Computed values

CuAlSeTe [I2$_1$2$_1$2$_1$, #24] / PET-OMAD-S (machine-learned potential) / volume per atom 24.0 Å3/atom
V$_3$Cu$_5$ [Amm2, #38] / GGA-PBEsol (remark: doubtful) / volume per atom 12.1 Å3/atom
HfZr$_2$S$_2$Se$_2$Te$_2$ [Cm, #8] / r2SCAN+D3(BJ) / volume per atom 26.9 Å3/atom
Nb3Au2 [I4/mmm], +3% uniaxial strain along [100] / r2SCAN+D3(BJ) / volume per atom 17.5 Å3/atom; vs expt.: unstrained Nb3Au2 (I4/mmm): volume 17.34 Å³/atom (diffraction)
Pd$_4$Se [P-42$_1$c, #114], (001) in-plane biaxial strain of -3% / r2SCAN+SOC / volume per atom 15.6 Å3/atom
VNbMoP3 [R3], +1.6% biaxial strain in the (0001) plane / GGA-PBEsol / volume per atom 14.5 Å3/atom
ordered Sc$_{0.5}$Al$_{0.5}$N [P3m1, #156] / rSCAN / volume per atom 12.3 Å3/atom
Zn$_2$Si [Fm-3m, #225] / r²SCAN / volume per atom 16.6 Å3/atom
WVC$_2$ [R-3m, #166] / HSE / volume per atom 9.5 Å3/atom
alpha-As2Te3 [C2/m], +1% biaxial strain in the (001) plane / r2SCAN+D3(BJ) / volume per atom 29.4 Å3/atom; vs expt.: unstrained As2Te3 (C2/m): volume 28.47 Å³/atom (diffraction)
MgZnGeS$_4$ [I-4, #82], +2.4% uniaxial strain parallel to [110] / GGA-PBEsol / volume per atom 21.4 Å3/atom
BaPdCuGa [R3m], +3% biaxial strain in the (0001) plane / rev-vdW-DF2 / volume per atom 24.7 Å3/atom
Na$_2$PtSe$_2$ [Cmc2$_1$, #36] / SevenNet-0 (machine-learned potential) / volume per atom 23.3 Å3/atom
Mn2CoSn [F-43m] / MACE-MPA-0 (machine-learned potential) / volume per atom 13.8 Å3/atom
Ta$_3$Nb$_2$CN$_4$ [P3m1, #156] / r²SCAN / volume per atom 10.9 Å3/atom
CaPdTe [F-43m, #216] / GGA-PBEsol / volume per atom 23.7 Å3/atom
ordered ReSTe$_{0.75}$Se$_{0.25}$ [R3m, #160] / r²SCAN / volume per atom 21.0 Å3/atom
inverse perovskite Ca$_3$SnO / GGA-PBEsol / volume per atom 21.8 Å3/atom; vs expt.: volume 22.59 Å³/atom (diffraction)
CdScS$_2$ [R-3m, #166] / PET-OMAD-S (machine-learned potential) / volume per atom 19.4 Å3/atom
SnCdSe$_2$ [P-4m2, #115] / vdW-DF-C09 / volume per atom 32.7 Å3/atom
C40 CrSi2 [P6222] / GGA-PBEsol / volume per atom 11.6 Å3/atom; vs expt.: volume 12.02 Å³/atom (diffraction)
ordered GaAs$_{0.5}$P$_{0.5}$ [Cmmm, #65] / r2SCAN+D3(BJ) / volume per atom 22.6 Å3/atom
Ti$_2$Ru$_3$IrAl$_2$ [I-4m2, #119] / vdW-DF3-opt1 / volume per atom 13.8 Å3/atom
YScIn$_2$N$_4$ [P4mm, #99], (001) in-plane biaxial strain of +1% / HSE / volume per atom 12.9 Å3/atom